With PBEsol+D3, we obtain for HgAlInTe4 in C2 a mixing energy relative to HgAl$_2$Te$_4$ and HgIn$_2$Te$_4$ in the I$\bar{4}$ structure of -6.244 meV atom⁻¹.
Calculations on the Cl$_{\mathrm{O}}$ defect (next to 1 Cd and 3 Ga) in rhombohedral cadmium indium gallium oxide (Cd$_2$InGa$_3$O$_8$) in #166 (substituted fraction x = 1/16) with SevenNet-0 (machine-learned potential) yield a substitution energy of 1.99 eV.
With DFT (PBE), we obtain for the Mn$_{\mathrm{Ru}}$ defect in löllingite-type ruthenium diarsenide (substituted fraction x = 1/8) a maximum atom-resolved spin moment of 1.252 μ_B.
Calculations on a two-dimensional (2D) nanosheet of rhombohedral GeBi$_2$Te$_4$ in #166 (1 monolayer) with hybrid DFT (HSE06) yield a calculated minimum direct band gap of 1.473 eV. Experiment gives bulk GeBi2Te4 (R-3m) a band gap of 0.2 eV.